## Al7Ga8Ag16YTe32 in #82
r2SCAN+rVV10 results
volume: 31 Å³ per atom

## Rh2Ac3 in #167
r2SCAN meta-GGA results
volume: 33 Å³ per atom

## ZnAuZr2 in #59
r2SCAN meta-GGA results
volume: 19 Å³ per atom

## NbMnCl6 in #163
r2SCAN meta-GGA results
volume: 27 Å³ per atom

## Au2Pt in #164
r2SCAN meta-GGA results
volume: 17 Å³ per atom

## ZrS2 in #227
r2SCAN meta-GGA results
volume: 24 Å³ per atom

## ZnTlPO4 in #4
HSE06 hybrid DFT results
volume: 16 Å³ per atom

## VBa2Se4 in #11
r2SCAN meta-GGA results
volume: 31 Å³ per atom

## Ga8ZrC7 in #166
r2SCAN meta-GGA results
volume: 12 Å³ per atom

## Al3CuSm in #107
r2SCAN meta-GGA results
volume: 18 Å³ per atom

## CuNi2 in #139
r2SCAN meta-GGA results
volume: 11 Å³ per atom

## Sm2O2Te in I4/mmm
r2SCAN meta-GGA results
volume: 20 Å³ per atom
lab value: volume = 20.23 Å³/atom (diffraction)

## SrAgAs in P63/mmc
r2SCAN meta-GGA results
volume: 25 Å³ per atom
lab value: volume = 24.55 Å³/atom (diffraction)

## Cu2AgSbSe4 in #82
r2SCAN+rVV10 results
volume: 24 Å³ per atom

## YGaGe in P63/mmc
r2SCAN meta-GGA results
volume: 21 Å³ per atom

## Zr6C3O2 in #12
DFT (PBEsol) results
volume: 13 Å³ per atom